Calculations on Cu2O in Pn-3m with LDA yield an atomic volume of 12.1 Å3/atom. Measurements on it find a volume of 12.97 Å³/atom (diffraction).

With GGA-PBE, we obtain for Ti<sub>2</sub>WRu<sub>3</sub> in Cmmm, #65 (-0.5% uniaxial strain along [100]) an atomic volume of 14.8 Å3/atom.

Calculations on Na<sub>3</sub>SbSeS<sub>3</sub> in R3m, #160 (-0.75% biaxial strain in the (0001) plane) with r²SCAN yield an orientationally averaged effective hole mass (harmonic average) of 0.936 mₑ, a strain energy per atom of 0.346 meV atom⁻¹ and an average in-plane stress (tensile positive) of -0.310 GPa.

Calculations on Ba2ScTaO6 in Pmm2 with GGA-PBE yield an atomic volume of 14.4 Å3/atom.

With HSE06, we obtain for ordered CsCl<sub>0.5</sub>Br<sub>0.5</sub> in P4/mmm, #123 (+3% biaxial strain in the (001) plane, other dimensions held) a theoretical VBM–CBM gap of 5.75 eV.

Calculations on SrSnO<sub>3</sub> in Pm-3m, #221 (on the lattice of SrTiO3) with WC yield a bulk modulus B<sub>0</sub> of 275 GPa.

Calculations on ordered InP<sub>0.5</sub>Sb<sub>0.5</sub> in C222, #21 with PET-OMat-S (machine-learned potential) yield a frequency of the lowest Γ-point optical mode (negative values denote imaginary frequencies) of 23.21 cm-1.

Calculations on ordered MgSn<sub>0.5</sub>Si<sub>0.25</sub>Ge<sub>0.25</sub>O<sub>3</sub> in R3, #146 with GGA-PBE yield an atomic volume of 10.4 Å3/atom.

With GGA-PBE, we obtain for TiNbO4 in I-4m2 an atomic volume of 12.6 Å3/atom.

Calculations on CaPb<sub>2</sub> in P6<sub>3</sub>/mmc, #194 with rSCAN yield a heat of formation of -0.37 eV atom⁻¹.

Calculations on HfTiO4 in P-4m2 with GGA-PBEsol yield a theoretical smallest valence-to-conduction band gap at the same k-point of 2.415 eV.

With PET-OMat-S (machine-learned potential), we obtain for CoNiSi<sub>2</sub> in P4mm, #99 a heat of formation of -0.45 eV atom⁻¹.

With GGA-PBE, we obtain for ordered In<sub>0.5</sub>Ga<sub>0.5</sub>As<sub>0.5</sub>Sb<sub>0.5</sub> in P3m1, #156 (-2.4% biaxial strain in the (0001) plane) a strain component in the direction normal to (0001) of 1.182 %.

With MACE-MPA-0+D3(BJ) (machine-learned potential), we obtain for monoclinic Ga<sub>2</sub>S<sub>3</sub> in Cc, #9 an atomic volume of 21.7 Å3/atom. In experiments on it, the volume is 21.34 Å³/atom (294 K, diffraction).

With PET-OMAD-S (machine-learned potential), we obtain for Cd2Zn2Se3Te in Pm a frequency of the lowest Γ-point optical mode (negative values denote imaginary frequencies) of 32.26 cm-1.

With SevenNet-l3i5 (machine-learned potential), we obtain for Cu2PdSn in Fm-3m an elastic constant C<sub>11</sub> of 96.06 GPa, an elastic constant C<sub>12</sub> of 128.1 GPa and an elastic constant C<sub>44</sub> of 39.24 GPa.

With WC, we obtain for ordered GaP<sub>0.5</sub>Sb<sub>0.5</sub> in P-4m2, #115 (P-4m2 order with 17% unlike pairs) (remark: doubtful: it includes the strain energy of another functional's geometry) a total energy minus that of the P-4m2 configuration in which 33% of pairs are unlike of -3.772 meV atom⁻¹.

With GGA-PBEsol, we obtain for a 2D sheet of SnSe (+2% biaxial strain in its plane) an orientationally averaged effective hole mass (harmonic average) of 0.213 mₑ.

Calculations on Sr<sub>2</sub>OTe in R-3m, #166 with r²SCAN yield an electron band mass of 0.44 mₑ.

Calculations on LaTaO<sub>4</sub> in P-4m2, #115 with HSE06 yield a theoretical VBM–CBM gap of 3.51 eV.

Calculations on wurtzite BeO (+2.4% biaxial strain in the (10-10) plane) with GW (G0W0@LDA) yield a theoretical smallest valence-to-conduction band gap at the same k-point of 10.10 eV. Experiment gives unstrained BeO (P63mc) a band gap of 10.4 eV.

Calculations on zinc-blende GaAs in F-43m (-0.75% biaxial strain in the (110) plane) with GGA-PBE (remark: without LO-TO splitting) yield a maximum zone-center phonon frequency (no LO-TO splitting) of 258 cm-1. Measurements on unstrained GaAs (F-43m) find a highest zone-centre phonon of 267.5 cm⁻¹ (zone-centre TO phonon).

Calculations on cubic PbTiO<sub>3</sub> in Pm-3m, #221 with GLLB-SC (remark: doubtful) yield an electron band mass of 0.87 mₑ.

Calculations on Fe<sub>7</sub>Pd in Cmmm, #65 (+1% uniaxial strain along [100]) with GGA-PBE yield a longest center-to-vertex distance in the Pd coordination polyhedron of 3.014 angstrom and an average Poisson strain of -0.390 %.